Simulation summary

Calculations on the (010) surface of GeSiO4 [P21212] (7.0 Å film) with DFT-PBEsol yield a VBM depth below vacuum of 7.20 eV.
Calculations on a 2D sheet of 2H-lead iodide [P-3m1] (2 layers thick) with PBE+D3(BJ) yield an E_vac − E_CBM of 3.81 eV.
Calculations on the (11-20) rhombohedral CuGaSTe surface [R3m] (6.0-Å-thick slab) with DFT-HSE06 yield a VBM depth below vacuum of 5.56 eV.
Calculations on the (010) orthorhombic ordered Mg0.25Zn0.75O surface [Amm2] (7.8-Å-thick slab) with DFT-PBEsol yield a surface energy of 2.80 J/m^2.
With BLYP, we obtain for trigonal ordered TaS0.5Se1.5 [P3m1] (remark: doubtful) a density of states within about 0.4 eV of the Fermi energy of 0.661 states/eV per atom.
With rev-vdW-DF2, we obtain for a 2D sheet of hexagonal graphite (carbon) (1L nanosheet) (remark: doubtful) a work function of 4.39 eV. As measured, C (P63/mmc) has a work function of 4.8 eV (film, 7 layers, Kelvin probe force microscopy in ultra-high vacuum).
Calculations on rhombohedral GeSb2Se4 [R3m] with DFT (LDA) (remark: doubtful: the gap is so narrow that the bands may be inverted) yield a CBM effective mass of 0.12 m_0.
With PET-OMat-S (machine-learned potential), we obtain for monoclinic ordered PtSi0.25Ge0.75 [Pm] a G_Hill of 44.71 GPa, a Young's modulus E in the Hill approximation of 121.9 GPa, a max. Γ phonon freq. (computed cell) of 359.2 cm⁻¹, an enthalpy of mixing ΔH_mix from the Pnma end members PtSi and PtGe of 3.405 meV atom⁻¹, a Hill-averaged Poisson ratio of 0.364 and a vL (polycrystal) of 4.015 km/s.
With DFT-PBE, we obtain for monoclinic Ag2PdP2O7 [C2/c] a unit-cell edge length a of 16.53 angstrom, a b lattice parameter of 5.686 angstrom, a cell parameter along the c axis of 8.633 angstrom and a β (conventional cell) of 120.9 deg. In the lab, it shows a = 15.739, b = 5.718, c = 8.187 Å (single crystal, 293 K, single-crystal X-ray diffraction, on the paper's own axes).
With DFT-HSE06, we obtain for a neutral W vacancy in a sheet of WS2 (36-atom cell) a calculated largest gap near EF of 0.964 eV and a calculated E_gap (HOMO-LUMO) of 0.751 eV.
Calculations on the (10-10) surface of HfZr2CN2 [P-3m1] (11.2 Å film) with DFT-r2SCAN yield a density of states within about 0.2 eV of the Fermi energy of 0.261 states/eV per atom.
Calculations on the (100) tetragonal Ta2Ga3 surface [P4/m] (16.0-Å-thick slab) with DFT-PBE yield an average nearest-neighbor distance of 2.702 angstrom, a slab thickness d between the centres of the outermost atoms of 15.14 angstrom and a shortest interatomic distance d_min of 2.655 angstrom.
Calculations on Ni substituting for Pt (site 3 of 3) in Pt3PdSi4 [Pm] (under +1% of biaxial strain in the (010) plane (on the ordered crystal's own axes), 8.33% Ni) with DFT-PBE yield a density of states within about 0.4 eV of the Fermi energy of 0.274 states/eV per atom.
With DFT (LDA), we obtain for monoclinic ordered Sb2Te0.75Se0.5S1.75 [Pm] (remark: doubtful: it includes the strain energy of another functional's geometry) an enthalpy of mixing ΔH_mix from the Pm end members Sb8Se5S7 and Sb8Te5S7 of 1.164 meV atom⁻¹.
Calculations on P_O in a sheet of WO2 (tungsten dioxide) (4.17% P substitution) with DFT-PBE (remark: doubtful) yield a work function of 6.42 eV.
Calculations on Al substituting for Ge (site 2 of 3) in Ge3Bi2Te6 [Cm] (1 in 9) with PET-MAD-S 1.6 (machine-learned potential) (remark: doubtful: it includes the strain energy of another functional's geometry) yield a substitutional energy of -0.59 eV.
With DFT-PBEsol, we obtain for CuInW2O8 [C2/c] a unit-cell edge length a of 9.545 angstrom, a b lattice parameter of 11.63 angstrom, a cell parameter along the c axis of 4.979 angstrom, a D_calc of 8.101 g/cm^3, an average nearest-neighbor distance of 1.899 angstrom and a β (conventional cell) of 91.63 deg. In the lab, it shows a = 9.658, b = 11.65, c = 4.986 Å (X-ray diffraction, on the paper's own axes).
Calculations on a neutral S-on-Se antisite (site 4 of 4) in WMoS2Se2 [Pm] (24-atom cell, from the pure elements) with rVV10 yield a ΔEf of -0.59 eV.
With DFT-PBEsol, we obtain for Ru_Ir× in tetragonal RuIrO4 [P-421m] (supercell of 24 atoms) a density of states within about 0.4 eV of the Fermi energy of 0.522 states/eV per atom.
With mBJ, we obtain for cubic K2PdF6 (potassium hexafluoropalladate(IV)) [Fm-3m] a CBM effective mass of 3.81 m_0.
Calculations on trigonal Mg3P2 (magnesium phosphide) [P-3m1] with DFT-r2SCAN yield a calculated band gap of 1.58 eV. When Mg3P2 (Ia-3) is measured, the band gap is 1.6 eV (approximate value).
With DFT (LDA), we obtain for Br substituting for S (site 3 of 3) in W2S3Te [P3m1] (1 in 12) (remark: doubtful: it includes the strain energy of another functional's geometry) a substitutional energy of 1.61 eV.
Calculations on a neutral Zr vacancy in Zr3TiC4 [Pm-3m] (32-atom cell, from the pure elements) with rSCAN (remark: doubtful: it includes the strain energy of another functional's geometry) yield a ΔEf of 9.54 eV.
With MACE-MPA-0 (machine-learned potential), we obtain for the (100) surface of rutile SnO2 [P42/mnm] (11.9 Å film) a surface energy of 1.14 J/m^2.
With DFT-PBE, we obtain for the (100) tetragonal In2BP2As surface [I-4m2] (3.8-Å-thick slab) a VBM depth below vacuum of 4.29 eV.
With DFT-PBE, we obtain for Ti5Te4 [I4/m] a unit-cell edge length a of 10.21 angstrom, a cell parameter along the c axis of 3.723 angstrom, a D_calc of 6.418 g/cm^3, an average nearest-neighbor distance of 2.798 angstrom and a shortest interatomic distance d_min of 2.783 angstrom. Experiment gives it a = 10.16, c = 3.77 Å (Te4Ti5 type).
With DFT-PBEsol, we obtain for InGaN2 [P3m1] an enthalpy of formation of -0.25 eV/atom.
With DFT-HSE06, we obtain for a 2D sheet of MoW2Se3Te3 (remark: doubtful: it includes the strain energy of another functional's geometry) an enthalpy of mixing from the two-dimensional end members WSeTe and MoSeTe of the same structure type of -1.958 meV atom⁻¹.
With PBE+D3(BJ), we obtain for P substituting for Se (next to 2 Re and 1 W) in W3ReS6Se2 [Cm] (25% P) (remark: doubtful) a density of states within about 0.4 eV of the Fermi energy of 0.157 states/eV per atom.
Calculations on V_Mg× in cubic ordered Mg0.75Zn0.25O [Pm-3m] (32-atom simulation cell, with respect to the elemental phases) with SevenNet-l3i5 (machine-learned potential) yield a ΔEf of 7.02 eV.
Calculations on a 2D sheet of 4H-tin disulfide (1L nanosheet) with TPSS yield a VBM depth below vacuum of 6.83 eV. Experimentally, SnS2 (P-3m1) has an ionisation energy of 6.44 eV (single crystal, 300 K, slight surface contamination, possible band bending, XPS).
With DFT-HSE06, we obtain for a 2D sheet of orthorhombic MnCrAl2O4Cl4 [Fmm2] (1L nanosheet) a calculated band gap of 1.91 eV.